compound	space group	system	expt.	theory	result
rutile VO2	P42/mnm	+3.38% shear strain between [110] and [001]	-	r2SCAN	net magnetization 0.33 μB per atom
Ga5P3As2	C2	-	GaAs0.4P0.6 (alloy, F-43m): band gap = 2.1 eV (300 K)	vdW-DF-cx	calculated electronic band gap 1.37 eV
Gd2CoAl4Si2	I4/mmm	-	-	PBEsol	E_f -0.66 eV per atom
Zr4TiC2Se	P-6m2	-	-	PBEsol	electronic density of states near the Fermi level (within about 0.2 eV) 0.444 states/eV per atom; Voigt–Reuss–Hill shear modulus 90.31 GPa; Young's modulus E in the Hill approximation 222.0 GPa; c11 268.3 GPa; c12 75.79 GPa; c13 77.17 GPa